First-principles data

Within r²SCAN, palmierite-type Nb2Ba3O8 is found to have a volume of 17.4 Å³ per atom. In experiments on it, the volume is 17.29 Å³/atom (diffraction).
YOF in P4/n was studied in r²SCAN, where its volume equals 13.5 Å³ per atom. Experiment gives YOF (R-3m) a volume of 13.10 Å³/atom (diffraction).
Within r²SCAN, ceria (CeO2) in Fm-3m is found to have a volume of 13.4 Å³ per atom. As measured, it has a volume of 13.19 Å³/atom (295 K, diffraction).
Ti3Hf2GeO12 in Pc was studied in r²SCAN, where its volume equals 10.3 Å³ per atom.
Within HSE, rubidium arsenide (Rb2As3) in Fddd is found to have a volume of 36.5 Å³ per atom.
Within HSE06+D3, lead bismuth telluride (PbBi2Te4) in R-3m is found to have a volume of 32.5 Å³ per atom.
Within r²SCAN, Zr3Nb2Si3O in P63/mcm is found to have a volume of 15.7 Å³ per atom.
Mn3GeO8 in Pmmm was studied in HSE, where its volume equals 9.2 Å³ per atom.